When a (11-20) slab of CsBr (cesium bromide) in P6<sub>3</sub>/mmc (12.4 Å thick film) is calculated with PBEsol+SOC, the theoretical minimum direct band gap is 3.548 eV. Measurements on bulk CsBr (Pm-3m) find a band gap of 7.3 eV.
When In<sub>2</sub>HfCl<sub>2</sub>Br<sub>4</sub> in C2/m is calculated with HISS+SOC, the theoretical minimum direct band gap is 4.004 eV.
We ran HSE06@PBE on W<sub>2</sub>S<sub>3</sub>Se in Cm and found that its theoretical minimum direct band gap is 1.972 eV.
When the RbCaCO<sub>3</sub>F(11-20) surface in P-6m2 (5.1 Å thick film) is calculated with HSE12, the theoretical minimum direct band gap is 5.792 eV.
When a (10-10) film of Li3YAs2 (about 11 Å thick (on the ordered crystal's own axes), with Na for the outermost Li) is calculated with hybrid DFT (HSE06), the theoretical minimum direct band gap is 0.630 eV.
We ran rVV10 on a sheet of Pt2S3Se in Cm (1 layer) and found that its theoretical minimum direct band gap is 1.652 eV.
We ran TASK on BeCuGaSe<sub>3</sub> in Cm and found that its theoretical minimum direct band gap is 1.565 eV.
When a (11-20)-oriented slab of LiSn<sub>3</sub>BiTe<sub>5</sub> (thickness: approx. 9 Å, indexing: ordered cell) is calculated with HSE03, the theoretical minimum direct band gap is 0.865 eV.
We ran hybrid DFT (HSE06) on the NaAg<sub>2</sub>TlSe<sub>2</sub>(11-20) surface in P-3m1 (4.5 Å thick film) and found that its theoretical minimum direct band gap is 2.086 eV.
We ran HSEsol on Rb<sub>2</sub>CdO<sub>2</sub> in Pbcn and found that its theoretical minimum direct band gap is 2.615 eV.
When Li<sub>4</sub>SrBi<sub>2</sub> in R-3m is calculated with HSE12+SOC, the theoretical minimum direct band gap is 0.885 eV and the hole conductivity effective mass (directional harmonic mean) is 0.138 m0.
When a two-dimensional (2D) nanosheet of orthorhombic tin selenide in Pnma (3 layers thick) is calculated with hybrid DFT (HSE06), the theoretical minimum direct band gap is 1.648 eV. Experimentally, bulk SnSe (orthorhombic (GeS-type, Pnma)) has a smallest direct gap of 1.07 eV (single crystal, 20 K, photoreflectance).